Simulation summary

crystal & space group & case & observed & method & remark & result \\
\hline
hexagonal Ta$_5$CN$_4$ & No. 187 & F$_{N}$ center (site 2 of 2), 1 in 16 & - & HISS & - & density of states within about 0.4 eV of the Fermi level 0.149 states/eV per atom \\
rhombohedral intermetallic CoCuAl$_3$ & No. 160 & - & - & PBEsol+DMFT & - & largest lasting moment of a d shell in the paramagnet 0.426 μB; largest instantaneous moment of a d shell 1.456 μB \\
In2SeS & Pmn21 & (110) surface, 7.6 Å film & - & r²SCAN & - & electron affinity 4.64 eV \\
BaCa2MgSi2O8 & P-3 & Fe substituting for Si, 1 in 6 & - & r²SCAN & - & lattice constant a 5.440 Å; lattice constant c 6.838 Å; mean distance from the doped site to its 4 nearest neighbours 1.773 Å; change in volume per atom 1.092 % \\
(11-20)-oriented hexagonal Ta$_3$NbC$_2$N$_2$ surface & No. 187 & 7.4 Å film & - & HSE03 & doubtful: it includes the strain energy of another functional's geometry & surface energy 2.92 J/m² \\
tetragonal NiHfAs$_2$ (nickel hafnium arsenide) & No. 129 & (100) surface, 7.6 Å film & - & HISS & doubtful: it includes the strain energy of another functional's geometry & surface energy 1.52 J/m² \\
orthorhombic La$_5$Si$_3$O & No. 69 & Ga$_{Si}$ center (9-fold site), 1 in 12 & - & r²SCAN & - & lattice constant a 11.56 Å; lattice constant b 11.54 Å; lattice constant c 14.22 Å; mean distance from the doped site to its nearest neighbour 2.794 Å; change in volume per atom 0.620 % \\
tetragonal BaIn$_2$O$_4$ (barium indium oxide) & No. 141 & F$_{O}$ center, 1 in 16 & undoped BaIn2O4 (monoclinic, P21/c): band gap 2.8 eV (powder, diffuse reflectance) & HSE06 & - & calculated widest gap near the Fermi level 2.590 eV; calculated gap between filled and empty levels 0.000 eV \\